ordered Mg0.75Zn0.25Se [Amm2, orthorhombic], -1% biaxial strain parallel to (010)
functional: DD-r2SCANH
computed band gap: 4.1 eV

perovskite GdScO3, +3% strain applied along the [100] axis
functional: B1WC
computed band gap: 5.6 eV

Ba1 Ca1 O6 Ra1 Te1 [F-43m, cubic]
functional: DD-RSH-CAM
computed band gap: 6.7 eV

Ag2 Au2 Ba1 Ca1 [P-3m1, trigonal], pressure: 2 GPa
functional: HSE06
computed band gap: 0.0 eV

Nb2 S3 Se3 Sn1 [P3m1, trigonal]
functional: LDA
computed band gap: 0.0 eV

H2 N1 Na1 [P-421m, tetragonal], -1% biaxial strain parallel to (001)
functional: rMGGAC
computed band gap: 3.5 eV

Al4 C1 O4 [Cmc21, orthorhombic], -1% strain applied along the [010] axis
functional: DD-RSH-CAM
computed band gap: 6.7 eV

K4NiP2S8 [P-1]
functional: evGW0@PBEsol
computed band gap: 3.1 eV

rock-salt CdO, +1.2% biaxial strain parallel to (001)
functional: r2SCAN
computed band gap: 0.0 eV
measured: unstrained CdO (rock-salt, Fm-3m): band gap = 0.8 eV (298 K, indirect)

Al1 O3 Pb1 [P-31m, trigonal], +1% strain applied along the [11-20] axis
functional: HSE06
computed band gap: 1.4 eV

orthorhombic PtSi [Pnma], +2% uniaxial strain along [001], other dimensions held
functional: r2SCAN
computed band gap: 0.0 eV
measured: unstrained PtSi (B31, Pnma): band gap = 0 eV (a metal, no gap)

InGaNAs [R3m]
functional: HSE06
computed band gap: 0.0 eV

Bi2 O2 Se1 [I4/mmm, tetragonal]
functional: DD-PBE0
computed band gap: 0.8 eV

Ag1 Ni1 Ti2 [Fm-3m, cubic], at the lattice parameters of Sc2NiAg
functional: PBEsol
computed band gap: 0.0 eV

K1 O3 Ta1 [Cmmm, orthorhombic]
functional: HSE03
computed band gap: 3.4 eV
measured: K1 O3 Ta1 (Pm-3m): band gap = 3.5 eV (powder, diffuse reflectance)

B3 P2 Sb1 [Imm2, orthorhombic]
functional: DD-r2SCANH
computed band gap: 1.2 eV